compound, symmetry, case, functional, calculated smallest direct gap [eV], experimental value
wurtzite cadmium selenide, P6_3mc, "+2% uniaxial strain along [0001], other dimensions held", rev-vdW-DF2, 0.333, "unstrained CdSe (hexagonal, P63mc): band gap = 1.7 eV"
AlPO4, I-4, -, PBEsol, 5.738, -
ordered W0.5Mo0.5Se1.75Te0.25, Pm, +1.5% biaxial strain in the (100) plane, HSE06@PBE, 1.716, -
ordered W0.5Mo0.5O3, -, "2D sheet, +2.4% biaxial strain in its plane", PBE, 2.734, -
Ag2InGaSe4, I-4, -, HSE06@PBE, 1.040, "AgGa0.5In0.5Se2 (alloy, I-42d): band gap = 1.4 eV (optical transmission edge)"
Ag2GaAlO4, P-3m1, -, PBEsol, 2.259, -
chalcopyrite silver gallium selenide, I-42d, +4.5% biaxial strain in the (001) plane, PBE, 0.254, unstrained AgGaSe2 (I-42d): band gap = 1.8 eV
ordered CsCuBr2.5I0.5, Fmm2, -, PBE0, 1.087, -
C, Fd-3m, -, SCAN, 6.152, "smallest direct gap = 7.3 eV (diamond, Γ25'v to Γ15c)"
Mg2OS, P-6m2, at 10 GPa, PBE, 1.142, -
tetragonal scheelite NaO4I, -, at 12 GPa, GW (G0W0@PBE), 3.814, -
In3AlGa2P6, P31m, +2% biaxial strain in the (0001) plane, HSE06@PBE, 1.540, -
PtTa2P3F3, Cm, -, HSEsol, 0.936, -
Y3InN4, Cmmm, -, GW (G0W0@PBEsol), 1.455, -
SrPbZr2O6, Pmm2, on the lattice of CaPbZr2O6, HSE06@PBE, 4.990, -
Bi2O2Se, I4/mmm, +1.6% biaxial strain in the (001) plane, HSE06@PBE, 2.025, -